First-principles data

formula  space group  system  functional  result  lab value
orthorhombic Fe  Fmmm  biaxially strained by -1.2% in the (110) plane  DFT-PBE  lattice parameter a 3.380 Å; b-axis length 3.462 Å; c 3.636 Å  -
hexagonal Li3P  P63/mmc  under +2% of biaxial strain in the (0001) plane  DFT-PBEsol  lattice parameter a 4.314 Å; c 7.496 Å  unstrained Li3P (Na3As type, P63/mmc): a = 4.26, c = 7.58 Å
rhombohedral PdRuSi4  R-3m  Ge_Si (10-fold site), 1 out of 16  DFT-PBE  lattice parameter a 4.062 Å; c 19.96 Å; ⟨d_NN⟩ (dopant site, 10-fold coordination) 2.732 Å; relative change in volume per atom 0.983 %  -
AlN  -  O_N, doped at 1 in 24, biaxially strained by +2.4% in the (0001) plane  DFT-PBEsol  lattice parameter a 3.189 Å; c 4.932 Å; ⟨d_NN⟩ (dopant site, 4-fold coordination) 1.979 Å; relative change in volume per atom 0.531 %  -
trigonal MoTiCN  P3m1  vanadium dopant on a molybdenum site, 1 out of 9  DFT-r2SCAN  lattice parameter a 2.966 Å; c 5.394 Å; ⟨d_NN⟩ (dopant site, 6-fold coordination) 2.164 Å; relative change in volume per atom -0.322 %  -
hexagonal Pt5La  P6/mmm  Ba_La, Ba doping level: 25%  DFT-r2SCAN  lattice parameter a 5.460 Å; c 4.386 Å; ⟨d_NN⟩ (dopant site, 18-fold coordination) 3.411 Å; relative change in volume per atom 0.932 %  -
monoclinic Ga2AlIn2ScN6  Cm  Se_N (next to 3 In and 1 Sc), 1 out of 18  DFT-r2SCAN  lattice parameter a 12.47 Å; b-axis length 3.356 Å; c 8.032 Å; ⟨d_NN⟩ (dopant site, 4-fold coordination) 2.542 Å; relative change in volume per atom 4.015 %  -
Hf3S2Se3Te  P3m1  P substituting for S (site 2 of 2), 1 in 8  PBE+D3(BJ)  lattice parameter a 3.690 Å; c 18.08 Å; ⟨d_NN⟩ (dopant site, 3-fold coordination) 2.554 Å; relative change in volume per atom -1.012 %  -
monoclinic GaAlW2B2  C2  Ge_Al, 1 out of 5  DFT-r2SCAN  lattice parameter a 3.218 Å; b-axis length 13.76 Å; c 3.132 Å; average distance from the dopant site to its nearest neighbor 2.353 Å; relative change in volume per atom 0.217 %  -
triclinic Si5C3  P1  -  DFT-r2SCAN  lattice parameter a 3.198 Å; b-axis length 5.680 Å; c 5.739 Å  -
K2PtC2  P-3m1  -  DFT-r2SCAN  lattice parameter a 5.134 Å; c 5.198 Å; density ρ 4.162 g cm⁻³; mean NN distance 2.103 Å; shortest interatomic distance d_min 1.267 Å  a = 5.094, c = 5.227 Å (4 K, neutron powder diffraction)
Sr2TlAsI2  P-6m2  under +0.75% of biaxial strain in the (0001) plane (on the ordered crystal's own axes)  DFT-PBE  lattice parameter a 4.601 Å; c 12.91 Å  -
trigonal NbHfS4  P-3m1  -  r2SCAN+D3(BJ)  lattice parameter a 3.501 Å; c 11.71 Å  -
hexagonal MoWSe4  P-6m2  Ta_W, 1 out of 4  rev-vdW-DF2  lattice parameter a 3.326 Å; c 12.93 Å; ⟨d_NN⟩ (dopant site, 6-fold coordination) 2.574 Å; relative change in volume per atom 0.383 %  -
defect chalcopyrite CdGa2Se4  I-4  Si substituting for Ga (site 1 of 2), under -0.5% of biaxial strain in the (001) plane, 25% Si  DFT-PBE  lattice parameter a 5.839 Å; c 11.18 Å; ⟨d_NN⟩ (dopant site, 4-fold coordination) 2.344 Å; relative change in volume per atom 1.134 %  -
MgGeN2  R3m  -  DFT-PBEsol  lattice parameter a 3.200 Å; c 16.20 Å  -
φ-In2Ag  I4/mcm  -  DFT-PBE  lattice parameter a 6.948 Å; c 5.815 Å; density ρ 7.987 g cm⁻³; mean NN distance 2.971 Å; shortest interatomic distance d_min 2.908 Å  a = 6.883, c = 5.615 Å (CuAl2 type)
1T-PtTe2  -  -  DFT-r2SCAN  lattice parameter a 4.046 Å; c 5.518 Å  a = 4.026, c = 5.221 Å (Cd(OH)2 type, 293 K, X-ray powder diffraction)
rhombohedral Sn3ZrS8  R-3m  Se_S (next to 3 Sn), 1 out of 16  DFT-PBEsol  lattice parameter a 7.356 Å; c 17.86 Å; ⟨d_NN⟩ (dopant site, 3-fold coordination) 2.672 Å; relative change in volume per atom 0.933 %  -
spinel Ge3N4  -  C_N, C doping level: 6.25%  DFT-PBE  lattice parameter a 8.339 Å; ⟨d_NN⟩ (dopant site, 4-fold coordination) 2.005 Å; relative change in volume per atom 0.993 %  -
trigonal Sn6CuAu5  P-3m1  -  DFT-PBEsol  lattice parameter a 4.303 Å; c 16.30 Å  -
orthorhombic PbSi3C2Ge2  Cmm2  -  DFT-PBE  lattice parameter a 6.302 Å; b-axis length 8.054 Å; c 5.472 Å; density ρ 5.510 g cm⁻³; mean NN distance 2.118 Å; mean nearest-neighbour (NN) distance of silicon for a coordination number of 2 1.902 Å  -
trigonal Ge7Si  P3m1  Ga_Ge (site 2 of 7), Ga doping level: 14.3%  DFT-r2SCAN  lattice parameter a 3.961 Å; c 13.23 Å; ⟨d_NN⟩ (dopant site, 4-fold coordination) 2.463 Å; relative change in volume per atom 0.339 %  -
tetragonal HgCdTe2  P-4m2  Al_Hg, Al doping level: 25%  DFT-PBE  lattice parameter a 4.710 Å; c 6.576 Å; ⟨d_NN⟩ (dopant site, 4-fold coordination) 2.733 Å; relative change in volume per atom -0.323 %  -
orthorhombic ScMgGe2  Amm2  -  DFT-PBEsol  lattice parameter a 3.746 Å; b-axis length 4.041 Å; c 9.974 Å; density ρ 4.719 g cm⁻³; mean NN distance 2.665 Å; shortest interatomic distance d_min 2.598 Å  -
tetragonal ZrOS  P4/nmm  As substituting for S, 1 in 8  DFT-r2SCAN  lattice parameter a 3.611 Å; c 6.413 Å; ⟨d_NN⟩ (dopant site, 13-fold coordination) 2.955 Å; relative change in volume per atom 1.145 %  -
FePd  R-3m  Mn substituting for Fe, 1 in 16  DFT-PBE  lattice parameter a 2.730 Å; c 13.03 Å; ⟨d_NN⟩ (dopant site, 12-fold coordination) 2.741 Å; relative change in volume per atom 0.575 %  -
hexagonal Fe6ZrGe6  P6/mmm  -  DFT-PBEsol  lattice parameter a 4.971 Å; c 7.963 Å; density ρ 8.400 g cm⁻³; mean NN distance 2.483 Å; mean nearest-neighbour (NN) distance of germanium for a coordination number of 6 2.496 Å  a = 5.053, c = 8.028 Å (300 K, powder neutron diffraction)
cubic Ag4Br3Cl  Pm-3m  -  DFT-PBE  lattice parameter a 5.786 Å  -
hexagonal GaInSSe  P-6m2  Ge_Ga, 1 out of 8  PBE+D3(BJ)  lattice parameter a 3.838 Å; c 16.09 Å; ⟨d_NN⟩ (dopant site, 4-fold coordination) 2.543 Å; relative change in volume per atom 0.485 %  -
3C-SiC  -  In_Si, 1 out of 27  DFT-PBE  lattice parameter a 4.407 Å; ⟨d_NN⟩ (dopant site, 4-fold coordination) 2.135 Å; relative change in volume per atom 1.884 %  -
monoclinic SnTiS4  P2/m  -  PBE+D3(BJ)  lattice parameter a 5.577 Å; b-axis length 3.522 Å; c 6.242 Å; density ρ 3.994 g cm⁻³; mean NN distance 2.466 Å; lattice angle β of the conventional cell 91.19 °  -